First-principles data

At the DFT-r2SCAN level, HfNbC2 (P4/mmm, #123) (remark: without LO-TO splitting) shows a highest-frequency Γ mode without LO–TO splitting of 618 cm-1.
According to DFT-PBEsol, GeSiO4 (Pmn21, #31) ([001], [100] shear strain component = +1.5%) has a theoretical energy band gap of 2.90 eV.
At the RPBE level, Al4HfZrC5 (R3m, #160) shows a density of states N(E) averaged over approximately EF ± 0.4 eV of 0.152 states/eV per atom.
According to DFT (LDA), CrB-type CuZr (remark: doubtful: it includes the strain energy of another functional's geometry) has a relative energy E_rel vs. the CsCl-type polymorph of -31.94 meV/atom.
At the DFT-r2SCAN level, wurtzite GaAs (P63mc) shows a theoretical Eg^dir of 0.945 eV. In experiments on GaAs (sphalerite, F-43m), the band gap is 1.42 eV (298 K).
At the WC level, Pb2OS (R-3m) shows a single-crystal elastic constant C33 of 116.1 GPa, a single-crystal elastic constant C44 of 53.87 GPa, a Poisson's ratio (Hill) of 0.315, an aggregate compressional wave velocity VP of 3.762 km s⁻¹, a transverse elastic wave velocity in the polycrystal of 1.956 km s⁻¹ and a ΘD (elastic) of 235.0 K.
According to DFT-PBE, Li8HfO6 (R-3, #148) ((0001)-plane biaxial strain: -1%) has a lattice constant a of 5.437 Å, a c of 15.58 Å, a density of 4.122 g/cm^3, an average nearest-neighbor distance of 1.929 Å, a minimum first-shell coordination distance d_min of O of 1.879 Å and a d_max from O to its first coordination shell of 2.136 Å.
At the PW91 level, HfSiC2 (P63mc, #186) shows an electron band mass of 0.31 m_e.
According to CHGNet 0.3.0 (machine-learned potential), W2NbCrN4 (P3m1, #156) has a cell volume per atom of 10.1 Å³/atom.
At the r²SCAN+D3(BJ)-ATM level, rock salt magnesium telluride (P3121 before optimization) shows a Voigt–Reuss–Hill shear modulus of 35.69 GPa, a modulus of elasticity (Hill average) of 87.13 GPa and a total energy with respect to the NaCl-type structure of 1.40 meV/atom.
At the MACE-MPA-0 (machine-learned potential) level, KAuO2 (potassium aurate) (Cmcm, #63) ([001] axis strained uniaxially by -2%) shows a cell volume per atom of 20.9 Å³/atom. Experiment gives unstrained KAuO2 (Pmmm) a volume of 15.75 Å³/atom (diffraction).
At the DFT-PBEsol level, NaInS2 (R-3m, #166) shows a density of 4.056 g/cm^3, an average nearest-neighbor distance of 2.691 Å, a lattice constant a of 3.796 Å, a c of 19.87 Å and a mean distance between the indium site and the 6 closest atoms of 2.631 Å. As measured, it has a = 3.803, c = 19.89 Å (powder, X-ray diffraction).
According to DFT-PBEsol, Ca3In2As4 (Pnnm, #58) ((010)-plane biaxial strain: -1.5%) has a d_max from As to its first coordination shell of 3.229 Å and an out-of-plane strain normal to (010) of 0.915 %.
At the PBE+D3(BJ) level, Ga7P4As2Sb (Cm, #8) shows a theoretical Eg^dir of 0.724 eV.
At the GFN1-xTB (tight binding) level, W3MoS8 (P-6m2, #187) ([1-100] axis strained uniaxially by -0.5%) (remark: without LO-TO splitting) shows a highest-frequency Γ mode without LO–TO splitting of 451 cm-1.
At the GFN1-xTB (tight binding) level, WS2 (tungsten disulphide) (P63/mmc, #194) ((0001)-plane biaxial strain: -0.5%) shows a cell volume per atom of 16.9 Å³/atom. In experiments on unstrained WS2 (P63/mmc), the volume is 17.68 Å³/atom (diffraction).
At the HSE06+D3(BJ) level, GaAl2BN4 (P-6m2) (at 3 GPa) shows a theoretical Eg^dir of 3.211 eV.
At the MACE-MPA-0 (machine-learned potential) level, double perovskite Ba2ScSbO6 shows a Voigt–Reuss–Hill shear modulus of 92.31 GPa and a modulus of elasticity (Hill average) of 226.1 GPa.
According to DFT-PBEsol, NbCo2Al (P4/mmm, #123) (remark: doubtful) has a ΘD (elastic) of 400.9 K.
At the HSE06@PBE level, In4Se3S (P3m1) (+1% uniaxial strain along [1-100]) shows a theoretical energy band gap of 0.95 eV.
According to revPBE, A-type yttrium(III) oxide has a hole effective mass mh* harmonically averaged over directions of 0.916 m_e.
At the DFT-r2SCAN level, a nanosheet of SnGeO2 (uniaxial strain εxx = -1.2%, x ∥ shortest lattice vector) shows a valence band maximum below the vacuum level of 5.76 eV.
At the DFT-r2SCAN level, LiMnVF6 (P42nm) (-0.75% biaxial strain in the (110) plane) shows a net magnetic moment μ of 0.78 μB per atom.
At the GFN1-xTB (tight binding) level, wurtzite SiGe (P63mc, #186) (under uniaxial strain of +2% in the [1-100] direction, other dimensions fixed) shows a strain energy Es of 3.692 meV/atom and a uniaxial stress (tension positive) of 2.504 GPa.